With PBEsol, we obtain for Ti2VC [P63/mmc] (remark: without LO-TO splitting) a highest phonon wavenumber at q = 0 (without LO–TO splitting) of 643 cm^-1.

Calculations on KLi2As [R-3m] with PET-OMAD-S+D3(BJ) (machine-learned potential) yield a heat of formation of -0.62 eV/atom.

Calculations on Pb3MgS2Se2 [R3m] with r2SCAN yield a cell volume per atom of 25.8 Å³/atom.

Calculations on TiVNi [I4mm] with r2SCAN+rVV10 yield a computed E_gap of 0.00 eV.

Calculations on V2Pt [Fmmm] (constrained to the V2Ni lattice) with r2SCAN yield a minimum optical phonon frequency ω_min at the Γ point (imaginary modes negative) of 107.7 cm^-1.

With LDA+SOC, we obtain for Mn3Rh [Pm-3m] a near-Fermi-level density of states (DOS, window half-width ≈ 0.2 eV) of 1.514 states/eV per atom.

Calculations on CdZr2N [R3m] with PBEsol yield an elastic stiffness coefficient c13 of 81.51 GPa, an elastic stiffness coefficient c33 of 209.9 GPa, an elastic stiffness coefficient c44 of 55.98 GPa, a directionally averaged bare plasma frequency of 3.794 eV, an ω_p (basal plane) of 4.054 eV and a c-axis unscreened plasma energy of 3.209 eV.

With r2SCAN, we obtain for Zn3Cd2In2S8 [F222] (-1.2% (001) biaxial strain) a computed E_gap of 1.74 eV.

With sX-LDA, we obtain for Al2ZrO5 [Cmcm] (+0.5% (001) biaxial strain) a computed lowest direct band-gap energy E_dir of 6.473 eV.

With LDA, we obtain for Y2CuAgC [P4/mmm] a near-Fermi-level density of states (DOS, window half-width ≈ 0.4 eV) of 0.699 states/eV per atom.

Calculations on Hg5SSeTe3 [R3m] (+2% uniaxial strain along [0001]) with PBEsol yield an energy difference ΔE with respect to the unstrained lattice of 2.227 meV per atom and a longitudinal stress in uniaxial tension (+) or compression (−) of 1.150 GPa.

With PET-OMat-S (machine-learned potential), we obtain for AlPbP [P3m1] a minimum optical phonon frequency ω_min at the Γ point (imaginary modes negative) of 14.21 cm^-1.

With HSE06, we obtain for ilmenite-type magnesium metagermanate (+3% (10-10) biaxial strain) a cell volume per atom of 10.1 Å³/atom. In experiments on unstrained MgGeO3 (R-3), the volume is 9.67 Å³/atom (diffraction).

Calculations on merenskyite (palladium ditelluride) ([11-20] axis strained uniaxially by +2%) with r2SCAN yield a cell volume per atom of 25.3 Å³/atom. Measurements on unstrained PdTe2 (P-3m1) find a volume of 23.90 Å³/atom (113 K, diffraction).

With LDA, we obtain for LaZnAl2Si [I4mm] a computed E_gap of 0.00 eV.

With PET-MAD-S 1.6 (machine-learned potential), we obtain for AlGaNP [P1] ([100] axis strained by +2.25%, remaining dimensions unchanged) (remark: without LO-TO splitting) a highest phonon wavenumber at q = 0 (without LO–TO splitting) of 671 cm^-1.

Calculations on Mg2TiAl [P4/mmm] with PBEsol yield a cell volume per atom of 18.1 Å³/atom.

With LDA, we obtain for MgZrIrIn [F-43m] ([110] axis strained uniaxially by +3%) a cell volume per atom of 17.4 Å³/atom.

With HSE06, we obtain for ZrGeO4 (zirconium orthogermanate) [Cmmm] (+1.5% (001) biaxial strain) a computed E_gap of 3.01 eV.

With PBEsol, we obtain for Co8Sn [I4/mmm] a heat of formation of 0.03 eV/atom.

With LDA, we obtain for Cs2BiOF5 [I4mm] a computed E_gap of 2.01 eV.

With r2SCAN, we obtain for MgGa2SiN4 [I-42m] (-3% (001) biaxial strain) an ε_zz (z normal to the (001) plane) of 3.602 %.

Calculations on BaMgZn2 [Fm-3m] with r2SCAN yield an a-axis lattice constant of 7.436 Å, a mass per unit volume of 4.724 g cm⁻³ and a ⟨d_NN⟩ of 3.220 Å.

Calculations on LaAu2Ge2 [I4/mmm] with HSE06 yield a minimum optical phonon frequency ω_min at the Γ point (imaginary modes negative) of 30.42 cm^-1.

Calculations on V2Al [Cmcm] (pressurized to 9 GPa) with r2SCAN (remark: without LO-TO splitting) yield a highest phonon wavenumber at q = 0 (without LO–TO splitting) of 423 cm^-1.

Calculations on FeNi3Al4 [P4/mmm] (-2.4% (100) biaxial strain) with SCAN+rVV10 yield a near-Fermi-level density of states (DOS, window half-width ≈ 0.2 eV) of 0.485 states/eV per atom, an energy difference ΔE with respect to the unstrained lattice of 7.498 meV per atom and a direction-averaged in-plane stress σ_ip (positive for tension) of -5.109 GPa.

With r2SCAN, we obtain for TlBiS2 [R-3m] (at 1 GPa) a relative change in volume ΔV/V_0 of -2.064 %.

With PBEsol+SOC, we obtain for MgV2Te4 [C2/m] a maximum site-projected spin moment of 2.002 μ_B and a maximum absolute local orbital moment of 0.009 μ_B.

Calculations on SrCd2Ga2 [I4/mmm] with LDA yield a near-Fermi-level density of states (DOS, window half-width ≈ 0.2 eV) of 0.347 states/eV per atom.

Calculations on Ca2AuZn6 [P-3m1] with optB88-vdW yield a cell volume per atom of 18.6 Å³/atom.

Calculations on tetragonal perovskite lead(II) titanate ([100] axis strained by +2%, remaining dimensions unchanged) with DD-r2SCANH yield a computed lowest direct band-gap energy E_dir of 4.430 eV.

With PBEsol, we obtain for ordered Cs0.25Rb1.75Te [Pm] a bulk modulus B_0 of 12 GPa.